DFT results

Formula, Space group, System, Method, Remark, Result, measured
V3FeSi4 (vanadium iron silicide), R3, -, MACE-MPA-0 (machine-learned potential), -, Voigt–Reuss–Hill shear modulus 53.11 GPa; Hill-averaged Young's modulus 143.2 GPa; single-crystal elastic constant C11 259.2 GPa; single-crystal elastic constant C12 125.0 GPa; single-crystal elastic constant C13 123.2 GPa; single-crystal elastic constant C33 181.4 GPa, -
BiGaSeTe2, R3m, -, optB88-vdW, doubtful: the cell is unstable against strain in DFT, single-crystal elastic constant C11 15.32 GPa; single-crystal elastic constant C12 71.94 GPa; single-crystal elastic constant C13 18.69 GPa; single-crystal elastic constant C33 27.86 GPa; single-crystal elastic constant C44 -32.50 GPa, -
2H-SnS2, P-3m1, +2% uniaxial strain along [1-100], revPBE+D3(BJ), -, V/N 22 Å³/atom, -
ZnCdHg2S2Te2, P3m1, +2% biaxial strain in the (0001) plane, Stillinger-Weber (force field), -, strain energy per atom 6.239 meV/atom; half-trace of the in-plane stress tensor (compression negative) 1.796 GPa, -
intermetallic NbW, P4/nmm, -, r2SCAN, -, DOS within ~0.2 eV of E_F 0.643 states/eV per atom, -
CdZnO2 (cadmium zinc oxide), P3m1, -1.5% biaxial strain in the (0001) plane, PBEsol, -, out-of-plane strain normal to (0001) 1.488 %, -
BP, R-3m, -, PBE0@PBE, -, calculated lowest direct band-gap energy E_dir 3.954 eV, "BP (F-43m): smallest direct gap 4.25 eV (film, photo- and electroreflectance)"
ScN (scandium nitride), F-43m, on the lattice of GaN, PBE, -, average nearest-neighbor distance 1.971 angstrom; average distance from the Sc site to its 4 nearest neighbors 1.971 angstrom, -
Zn5SeTe4, Imm2, -, PBEsol, -, V/N 27 Å³/atom, -
rutile HfO2, -, "+1.6% biaxial strain in the (001) plane, other dimensions held", PBEsol, -, static ε_r 30, HfO2 (phase not stated): static permittivity 25 (gate dielectric)
HgZnSeTe, P3m1, -, LDA, -, V/N 27 Å³/atom, -
Sr2HfNbO6 (strontium hafnium niobium oxide), P4/mmm, at 9 GPa, WC, -, DOS within ~0.2 eV of E_F 0.204 states/eV per atom, -
HfSSe, P3m1, -, rev-vdW-DF2, -, Voigt–Reuss–Hill shear modulus 26.46 GPa; Hill-averaged Young's modulus 64.68 GPa; single-crystal elastic constant C11 134.2 GPa; single-crystal elastic constant C12 26.73 GPa; single-crystal elastic constant C13 10.59 GPa, -
GaAlNP, P3m1, -, PBEsol, -, lowest zone-centre optic mode frequency (negative when imaginary) 118.3 cm⁻¹, -
WMo3N4 (tungsten molybdenum nitride), P-6m2, +1.12% shear strain between [11-20] and [1-100], PBE, -, DOS within ~0.2 eV of E_F 0.369 states/eV per atom; strain energy per atom 0.816 meV/atom; shear stress τ 2.305 GPa, -
PdO (palladium oxide), P4_2/mmc, on the lattice of NiO, PBEsol, -, lowest zone-centre optic mode frequency (negative when imaginary) 164.6 cm⁻¹, -
Cu2GaAlO4 (copper gallium aluminum oxide), C2/m, "-1.5% biaxial strain in the (001) plane, other dimensions held", PBE, -, calculated lowest direct band-gap energy E_dir 1.603 eV, -
SnGeS2, -, "2D form, -0.75% uniaxial strain in its plane, at right angles to a shortest lattice vector", rev-vdW-DF2, -, strain energy per atom 0.132 meV/atom; 2D uniaxial stress σ (positive in tension) -0.174 N/m, -
Zn3S2Se, P3m1, -1.2% biaxial strain in the (11-20) plane, PET-MAD-S 1.6 (machine-learned potential), -, V/N 20 Å³/atom, -
In2B2N3P, Cm, -, rev-vdW-DF2, -, V/N 12 Å³/atom, -
Zr2GeSiO8, C2/m, -, SevenNet-l3i5 (machine-learned potential), -, V/N 11 Å³/atom, -
MoSeS, P-6m2, -, PBE+D3(BJ), -, V/N 18 Å³/atom, -
HfTi2N3 (hafnium titanium nitride), I4/mmm, +1.2% biaxial strain in the (100) plane, PBE, -, calculated bandgap 0.0 eV, -
alpha-cristobalite SiO2, -, -, MACE-MPA-0 (machine-learned potential), -, V/N 16 Å³/atom, "volume 14.36 Å³/atom (301 K, diffraction)"
ZrTiSiGe, Pm, +0.8% uniaxial strain along [010], PBE, -, DOS within ~0.4 eV of E_F 0.403 states/eV per atom, -
Ca2H3PO6, P-62m, -, r2SCAN, doubtful, hole effective mass (harmonic mean over directions) 1.736 m0, -
alpha-PbO, P4/nmm, -, PBE+D3(BJ), -, V/N 20 Å³/atom, "volume 19.64 Å³/atom (2 K, diffraction)"
FePb2TaO6 (iron lead tantalum oxide), Fm-3m, -2% biaxial strain in the (111) plane, PBEsol, doubtful, max. atomic spin moment m_s 3.903 μB; strain energy per atom -43.05 meV/atom, "unstrained FePb2TaO6 (alloy, R3m): ordered moment 3.08 μB (for Fe, 10 K, neutron powder diffraction)"
GaAlN2, R3m, -, PET-OMAD-S (machine-learned potential), -, V/N 11 Å³/atom, -
Tl6Sb5Bi, P-4m2, -, r2SCAN, -, V/N 38 Å³/atom, -
intermetallic Ru7Co, P4/mmm, -, PBEsol, -, calculated bandgap 0.0 eV, -
Fe6Co5Ni, Pmmm, "+1.6% uniaxial strain along [010], other dimensions held", PBE, -, net magnetization 2.2 Bohr magnetons per atom, -